Simulation summary

| compound | symmetry | system | functional | remark | mean atomic volume [Å3/atom] | experiment |
|---|---|---|---|---|---|---|
| ThAsTe | P4/nmm | - | PET-OMat-S (machine-learned potential) | - | 27.6 | - |
| cobalt nickel titanium oxide CoNiTi$_2$O$_6$ | R3 | uniaxial [0001] strain of +3.6% | PET-OMat-S (machine-learned potential) | not the ground state | 10.7 | - |
| Ru-Rh-Co compound RuRhCo$_8$ | P3m1 | uniaxial [11$\bar{2}$0] strain of -1% | GGA-PBE | - | 11.6 | - |
| indium gallium arsenide InGa$_2$As$_3$ | Imm2 | - | GGA-PBEsol | - | 24.8 | - |
| titanium nitride TiN | - | - | GGA-PBE | - | 9.6 | volume = 9.49 Å³/atom (diffraction) |
| Mn3AgN | P-4m2 | -1.5% biaxial strain in the (001) plane | GGA-PBE | - | 12.2 | unstrained Mn3AgN (Pm-3m): volume = 12.99 Å³/atom (diffraction) |
| Ga$_4$TeSe$_3$ | P3m1 | - | LDA | - | 25.2 | - |
| gallium nitride GaN | - | - | GFN1-xTB (tight binding) | - | 13.0 | volume = 11.52 Å³/atom (diffraction) |
| alpha-LiGaO2 | R-3m | - | PBE+D3(BJ) | - | 9.0 | LiGaO2 (Pna21): volume = 10.75 Å³/atom (diffraction) |
| CrNbN2 | P4/mmm | spins ferromagnetic | LDA | - | 9.4 | - |
| titanium tantalum carbide Ti$_3$Ta$_5$C$_4$ | P3m1 | biaxially strained by -3% in the (0001) plane | r²SCAN | - | 12.9 | - |
| zincblende AgI | - | sphalerite-type input structure | SCAN | - | 35.3 | volume = 34.31 Å³/atom (diffraction) |
| strontium hafnium zirconium oxide Sr$_3$HfZr$_2$O$_9$ | Cmmm | - | r²SCAN | - | 14.1 | - |
| potassium iron fluoride KFeF$_3$ | Pm$\bar{3}$m | - | SevenNet-0 (machine-learned potential) | not the ground state | 14.6 | volume = 13.98 Å³/atom (diffraction) |
| AgInSTe | R3m | - | GGA-PBEsol | - | 22.6 | - |
| CaCu5-type LaCo$_5$ | - | biaxially strained by -1.2% in the (11$\bar{2}$0) plane | GGA-PBEsol | - | 13.7 | unstrained LaCo5 (P6/mmm): volume = 14.96 Å³/atom (diffraction) |
| RuCu | P-6m2 | - | PET-OMat-S (machine-learned potential) | - | 13.1 | - |
| hafnium titanium nitride HfTiN$_2$ | P4/mmm | 4 GPa | SCAN | - | 10.4 | - |
| gallium aluminum nitride GaAlN$_2$ | R3m | - | PET-MAD-S 1.6 (machine-learned potential) | - | 10.9 | - |
| Ga$_2$AlN$_2$Sb | P3m1 | - | MACE-MPA-0 (machine-learned potential) | - | 16.6 | - |
| SrCuOSe | Cmcm | - | GGA-PBE | - | 21.2 | - |
| MoWN2 | P-6m2 | +0.8% biaxial strain in the (10-10) plane | GGA-PBEsol | - | 10.1 | - |
| B1 HfC | - | biaxially strained by +2% in the (001) plane | PET-OMAD-S (machine-learned potential) | - | 12.7 | - |
| magnesium mercury zinc oxide Mg$_2$HgZnO$_4$ | I4mm | - | GGA-PBE | - | 11.8 | - |